Simulation summary

| formula | symmetry | system | functional | remark | result | experiment |
|---|---|---|---|---|---|---|
| hafnium tantalum niobium nitride (HfTa₂Nb₄N₇) | Cm, monoclinic | (001) plane strained biaxially by +1% | PET-MAD-S 1.6 (machine-learned potential) | - | atomic volume 11.1 Å³ per atom | - |
| cesium mercury bromide (CsHgBr₃) | Pm3̄m, cubic | under uniaxial strain of -2% in the [111] direction | DFT (PBEsol) | - | strain-induced change in total energy 0.955 meV atom⁻¹; tension-positive uniaxial stress -0.440 GPa | - |
| gamma TiAl | - | in the TiGa lattice | DFT (r2SCAN) | - | lowest optical phonon frequency at Γ (imaginary shown as negative) 300.2 1/cm | - |
| PbSiGe₂ | R3m, rhombohedral | - | PBEsol+SOC | - | density of states within about 0.2 eV of the Fermi energy 0.142 states/eV per atom | - |
| Ge₃S₂Se | I4/mmm, tetragonal | - | PBE0@PBE | doubtful: the step to a band edge, which was taken from another method's bands, may not hold here | calculated band-gap energy 0.00 eV | - |
| Sn₂PtS₂Se₄ | - | ultrathin sheet, +1.6% in-plane biaxial strain | DFT (PBEsol) | - | ionization energy 5.84 eV | - |
| cesium bismuth tantalum chloride (Cs₄BiTaCl₁₂) | R3̄m, rhombohedral | - | WC | doubtful | electron effective mass 2.79 mₑ | - |
| Co₃Pt₂Ni₃ intermetallic | P4mm, tetragonal | - | MACE-MPA-0 (machine-learned potential) | - | lowest optical phonon frequency at Γ (imaginary shown as negative) 97.40 1/cm | - |
| lead phosphide (PbP) | - | ultrathin sheet | HSE06@PBE | - | calculated band-gap energy 1.04 eV | - |
| CuAlSi₂N₄ | I4̄, tetragonal | - | DFT (PBE) | - | atomic volume 10.0 Å³ per atom | - |
| tin cadmium zinc oxide (SnCdZn₂O₄) | Amm2, orthorhombic | - | DFT (PBE) | - | crystallographic density Dx 5.535 g/cm3; average distance from each atom to its closest neighbor 2.069 angstrom; unit-cell edge length a 3.442 angstrom; lattice parameter b 8.219 angstrom; unit cell dimension c 9.033 angstrom; average Sn-site bond length (4 nearest neighbors) 2.310 angstrom | - |
| NbZr2TiO8 | C2/m | - | DFT (PBEsol) | doubtful | density of states within about 0.4 eV of the Fermi energy 0.336 states/eV per atom; spin polarisation of the electronic states near the Fermi level 37.30 % | - |
| CdCl2 | P63mc | on the lattice of CdBr2 | WC | - | calculated band-gap energy 3.37 eV | unstrained CdCl2 (R-3m): band gap 6.4 eV (single crystal, near-normal-incidence reflectance) |
| gadolinium zinc antimonide (Gd₂ZnSb₂) | Ibam, orthorhombic | - | PBE+U | - | magnetization M 0.00 Bohr magnetons per atom | - |
| K2NiF4-type Sr₂MnO₄ | - | (001) plane strained biaxially by +1.6% | DFT (PBE) | - | direction-averaged hole mass mh (harmonic mean) 2.195 mₑ; largest local spin magnetic moment μ_spin 2.621 μB; strain-induced change in total energy 4.665 meV atom⁻¹; average in-plane stress (tensile positive) 3.659 GPa | unstrained Sr2MnO4 (K2NiF4 type, I4/mmm): ordered moment 2.42 μB (for Mn, along c, neutron diffraction) |
| In2GaAlS6 | R3 | R3 order with 50% unlike pairs | DFT (PBEsol) | - | energy difference ΔE with respect to the R3 arrangement having 75% dissimilar-atom pairs 1.634 meV atom⁻¹ | - |